BBi in P-1 was studied in r2SCAN+rVV10, where its volume equals 22 Å³ per atom.

Ga2Mg2O3 in P63/mmc was studied in r2SCAN meta-GGA, where its volume equals 12 Å³ per atom.

Mn3P2S7 in P3m1 was studied in r2SCAN+rVV10, where its volume equals 22 Å³ per atom.

GeOS4V3 in P2 was studied in r2SCAN+rVV10, where its volume equals 16 Å³ per atom.

Within r2SCAN meta-GGA, CeH6Y2 in I4/mmm is found to have a volume of 13 Å³ per atom.

Within r2SCAN meta-GGA, BiO7Ru2 in I212121 is found to have a volume of 13 Å³ per atom.

Within r2SCAN+U, CrO6Rh3 in P2/c is found to have a volume of 10 Å³ per atom.

Within r2SCAN+rVV10, Mo2Sb3P2 in Pmmm is found to have a volume of 21 Å³ per atom.

Within r2SCAN+U, IrNi3O5 in Pca21 is found to have a volume of 10 Å³ per atom.

B3Ti7 in C2/m was studied in r2SCAN meta-GGA, where its volume equals 13 Å³ per atom.

Within r2SCAN meta-GGA, AgO5RuTa in P3 is found to have a volume of 12 Å³ per atom.

BMg7 in Cmcm was studied in r2SCAN meta-GGA, where its volume equals 20 Å³ per atom.

In the lab, O5V2 (Pmmn) shows a volume of 12.80 Å³/atom (292 K, diffraction). O5V2 in C2/m was studied in r2SCAN meta-GGA, where its volume equals 13 Å³ per atom.

Within r2SCAN meta-GGA, Cu3W in P-1 is found to have a volume of 13 Å³ per atom.

Within r2SCAN meta-GGA, Cu4HfO4 in P4/mmm is found to have a volume of 12 Å³ per atom.

In experiments on Fe2MnO4 (Fd-3m), the volume is 10.96 Å³/atom (diffraction). Within r2SCAN+U+rVV10, Fe2MnO4 in R-3m is found to have a volume of 11 Å³ per atom.